Crystal; Space group; Case; experiment; Method; Remark; Atomic volume [Å³ per atom]
CdZnSSe; P3m1; -0.8% uniaxial strain along [0001]; -; Stillinger-Weber (force field); -; 24
SnGe3O4; Cmmm; -; -; PBE; -; 14
fcc In; -; -; In (I4/mmm): volume = 25.49 Å³/atom (diffraction); RPBE; -; 29
Ca₄VO₆; R3̄c; -; -; PBE+U; -; 13
MgNiFe₄O₈; R3m; under biaxial strain of -2.4% in the (0001) plane; -; r2SCAN; not the ground state; 10
SnGe; R3̄m; uniaxial strain ∥ [112̄0]: +1.5%; -; PBE; -; 30
CaCdGeP2; P63mc; +2% uniaxial strain along [11-20]; -; PBE; -; 24
TaMo2Si6; C222; -; -; PET-OMat-S (machine-learned potential); -; 14
Mn2Fe3Ni7; Fmmm; -; -; MEAM (force field); -; 11
KScZr₂O₆; Amm2; -; -; SCAN; -; 14
A15 Cr₃Ge; -; -; -; PET-OMat-S (machine-learned potential); -; 12
Ni₂Cu₅; C2/m; under biaxial strain of -2% in the (001) plane; -; PET-OMat-S (machine-learned potential); -; 11
Ir₆Pt; R3̄m; uniaxial strain ∥ [0001]: +0.5%; -; PET-OMat-S (machine-learned potential); -; 15
GeSi₃C₃Sn; P3m1; -; -; r2SCAN; -; 14
K2AgBi; Cmcm; -; K2AgBi (C2221): volume = 35.01 Å³/atom (diffraction); PBE; -; 37
L11 PtCu; -; -; -; PBEsol; -; 13
fluorite TiO₂; -; -; TiO2 (P42/mnm): volume = 10.39 Å³/atom (300 K, diffraction); Buckingham (force field); -; 9
Cd₂InN; Cmcm; -; -; PBE; -; 21
ZrNbSiGe; Pmm2; -; -; MACE-MPA-0 (machine-learned potential); -; 17
PbSrTi2O6; P4/mmm; at 5 GPa; -; PBE; -; 12
Co₂Ni₂SiGe₃; Pm; under biaxial strain of +0.8% in the (001) plane; -; SevenNet-l3i5 (machine-learned potential); -; 13
WHf₂SiO₈; Pm; P = 3 GPa; -; PBEsol; -; 11
Ti6GaPb; P-6m2; -; -; PBE; -; 18
B₃N₂P; Imm2; -; -; SevenNet-0 (machine-learned potential); doubtful: it relaxed to a cell whose proportions differ from the given one's by over 8%; 8
cubic Ti₂C; -; -; -; PBE; -; 13
SrMgDySbO₆; F4̄3m; -; -; SevenNet-0 (machine-learned potential); -; 14
Ti₂Pt₂SiGe; P4̄m2; uniaxial strain ∥ [100]: -2.4%; -; PBEsol; -; 17
ZnIn₂S₄; Fd3̄m; uniaxial strain ∥ [111]: +1.6%; unstrained ZnIn2S4 (Fd-3m): volume = 21.21 Å³/atom (diffraction); PET-OMAD-S (machine-learned potential); -; 21
HgZn₃Se₂Te₂; Pmm2; -; -; PBE+D3(BJ); -; 27
InAuO; Cmme; -; -; PBEsol; -; 19
FeCoB₂; P2₁/m; under biaxial strain of -1.6% in the (001) plane; -; PBE; -; 8
CoCuNiSn; F4̄3m; -; -; PET-OMat-S (machine-learned potential); -; 13